First-principles data

1. trigonal CoAl (P-3m1): DFT (PBEsol) V/N 12.8 A^3/atom
2. monoclinic HfTiMo2 (P2/m), at 3 GPa: r2SCAN meta-GGA V/N 16.7 A^3/atom
3. antiperovskite La3PbC: SCAN V/N 28.6 A^3/atom
4. rhombohedral Rh3Te8 (R-3): PW91 V/N 25.4 A^3/atom
5. monoclinic Ru3NiSi4 (Pm): DFT (PBEsol) V/N 13.0 A^3/atom
6. rhombohedral Hf2Zr2CN3 (R-3m): DFT (PBE) V/N 12.2 A^3/atom
7. orthorhombic AlBN2 (Amm2): rVV10 V/N 11.5 A^3/atom
8. alpha-Ta5Si3 (I4/mcm), +0.8% biaxial strain in the (001) plane: DFT (PBEsol) V/N 15.8 A^3/atom; vs measured: unstrained Ta5Si3 (I4/mcm): volume = 15.76 Å³/atom (diffraction)
9. orthorhombic PbRu3O8 (Cmmm), -1.5% biaxial strain in the (001) plane: DFT-LDA V/N 10.9 A^3/atom
10. Rb3NbO8 (I-42m), -1% biaxial strain in the (100) plane: MACE-MPA-0 (machine-learned potential) V/N 17.5 A^3/atom
11. rhombohedral CaCo2SnO6 (R32), at 3 GPa: PET-OMat-S (machine-learned potential) V/N 10.1 A^3/atom
12. CaZn2Cu3 (Cmmm), +3% uniaxial strain along [100]: SevenNet-0 (machine-learned potential) V/N 16.4 A^3/atom
13. monoclinic ZrSi3O8 (P2/m): rigid-ion Morse (force field) V/N 9.4 A^3/atom
14. tetragonal InGa2N3 (I-4m2), -1% uniaxial strain along [001]: GFN1-xTB (tight binding) V/N 14.1 A^3/atom
15. monoclinic Y2SiGeO7 (Cm), -2% uniaxial strain along [010]: r2SCAN meta-GGA V/N 13.5 A^3/atom
16. CsGeI2Br (Pmmm), +1% uniaxial strain along [100]: DFT (PBEsol) V/N 37.7 A^3/atom